Calculated properties

SrHfTeO6 [P312]
functional: N12
bulk modulus: 95 GPa

InB4NP4 [R3m]
functional: MS2
density of states within about 0.2 eV of the Fermi level: 0.130 states/eV per atom

magnesium antimonate [P-31m]
functional: GGA-PBEsol
shear modulus (Hill average): 64.70 GPa
Young's modulus (Hill average): 165.2 GPa
elastic constant C11: 284.2 GPa
elastic constant C12: 126.2 GPa
elastic constant C13: 60.90 GPa

ordered Mg0.25Zn0.75Se [P-43m]
functional: HISS
calculated band gap: 3.09 eV

IrGe [P2_13]
functional: MACE-MPA-0 (machine-learned potential)
longitudinal speed of sound in a polycrystal: 4.311 km/s
transverse speed of sound in a polycrystal: 1.798 km/s
elastic Debye temperature: 247.4 K
experiment: IrGe (orthorhombic MnP-type, Pnma): Debye temperature = 158 K (ceramic, calorimetric, low-temperature specific heat fit below 6 K)

Cs2SiH6 [Fm-3m]
functional: GAM
static dielectric constant: 6.5

CrPt6Tl [P4/mmm]
functional: OFR2
volume: 15.6 Å³ per atom

CoAuCuIn3 [P-3m1]
functional: GGA-PBEsol
volume: 19.0 Å³ per atom

La2AsN [Fd-3m]
functional: GGA-PBEsol
volume: 22.8 Å³ per atom

Mn3N [P6322], -0.8% biaxial strain in the (10-10) plane
functional: GGA-PBEsol
calculated band gap: 0.00 eV

CsMg2Hg2As3 [Pmmm]
functional: r²SCAN
formation energy: -0.47 eV per atom

ordered Mo0.5W0.5RhCo2 [Amm2]
functional: MACE-MPA-0 (machine-learned potential)
remark: without LO-TO splitting
highest zone-center phonon: 263 cm⁻¹